{"formula": "Ni₆Al₅Si", "sg": "Cmmm", "xc": "hybrid DFT (HSE06)", "calculated Eg [eV]": 0.00}
{"formula": "PtAuO₂", "sg": "P2/m", "case": "uniaxial strain ∥ [001]: -3%", "xc": "DFT (r2SCAN)", "calculated Eg [eV]": 0.00}
{"formula": "BeAg₂GeSe₄", "sg": "Fmm2", "xc": "hybrid DFT (HSE06)", "calculated Eg [eV]": 0.87}
{"formula": "Tl2GeSe3", "sg": "P-1", "case": "+1.5% biaxial strain in the (001) plane", "xc": "hybrid DFT (HSE06)", "calculated Eg [eV]": 1.85, "observed": "unstrained Tl2GeSe3 (triclinic, P-1): band gap 1.7 eV"}
{"formula": "ordered W₀.₅Mo₀.₅S₂", "sg": "Pmma", "xc": "DSH", "calculated Eg [eV]": 1.57, "observed": "W0.5Mo0.5S2 (alloy, P63/mmc): band gap 1.4 eV (photoluminescence at ambient conditions)"}
{"formula": "Na₂GeI₄", "sg": "I4/mmm", "xc": "GW (G₀W₀@HSE06)", "calculated Eg [eV]": 1.55}
{"formula": "CsPbGeO₃F", "sg": "P6̄m2", "xc": "WC", "calculated Eg [eV]": 2.99}
{"formula": "Sc₂AuGa₃", "sg": "P3m1", "xc": "hybrid DFT (HSE06)", "calculated Eg [eV]": 0.00}
{"formula": "BaS₆", "sg": "C2/c", "xc": "vdW-DF2", "calculated Eg [eV]": 1.01}
{"formula": "BaSr₄Y₄", "sg": "I4/mmm", "case": "constrained to the BaSr₄Ca₄ lattice", "xc": "HSE12s", "calculated Eg [eV]": 0.00}
{"formula": "HgTl₂PbBr₄", "sg": "C2/m", "xc": "DFT-PBEsol", "calculated Eg [eV]": 1.47}
{"formula": "PuB₁₂ (plutonium dodecaboride)", "sg": "Fm3̄m", "xc": "PBEsol+D3(BJ)-ATM", "calculated Eg [eV]": 0.00}
{"formula": "Ti4SnSiC2", "sg": "P-6m2", "case": "-1% uniaxial strain along [11-20]", "xc": "DFT-PBEsol", "calculated Eg [eV]": 0.00}
{"formula": "LaAgSbF", "sg": "P4/nmm", "case": "uniaxial strain ∥ [001]: -1%", "xc": "hybrid DFT (HSE06)", "calculated Eg [eV]": 0.20}
{"formula": "C₄H₆I₂N₂Zn", "sg": "Cmcm", "xc": "DD-PBE0+SOC", "calculated Eg [eV]": 6.48}
{"formula": "Sr₂CaNAs", "sg": "Imma", "xc": "HSEsol", "calculated Eg [eV]": 1.04}